Benchmark for chalcopyrite CuGaS2

Pressure slope of the gap: calculated: r2SCAN meta-GGA 63.3 meV/GPa | lab: 34 meV/GPa (300 K, A transition)
Electron mass: calculated: PBEsol+D3 0.124 m_e; MN12-SX 0.203 m_e; r2SCAN, without spin-orbit coupling 0.19 m_e; HSE06 hybrid DFT 0.196 m_e; DFT (PBE) 0.11 m_e; BLYP 0.123 m_e; DFT (PBEsol) 0.125 m_e; PBE+D3(BJ) 0.121 m_e; TASK 0.236 m_e; r2SCAN meta-GGA 0.172 m_e; GLLB-SC 0.182 m_e; rSCAN 0.156 m_e; DFT-LDA 0.122 m_e; r2SCAN, without spin-orbit coupling, over all directions 0.19 m_e | lab: 0.13 m_e (phase-shift-difference)
Lattice constant c: calculated: LAK 10.63 Å; B3LYP 10.69 Å; DFT (PBEsol) 10.48 Å; vdW-DF3-opt2 10.57 Å; HSE06+D3 10.41 Å; PBE0 10.53 Å; DFT (PBE) 10.63 Å; DFT-LDA 10.38 Å; revTPSS 10.55 Å; vdW-DF-cx 10.52 Å; optB88-vdW 10.63 Å; revPBE+D3 10.44 Å; r2SCAN meta-GGA 10.51 Å; AM05 10.5 Å | lab: 10.49 Å (tetragonal); 10.46 Å (chalcopyrite, 298 K); 10.47 Å (experimental value quoted from Hahn et al.)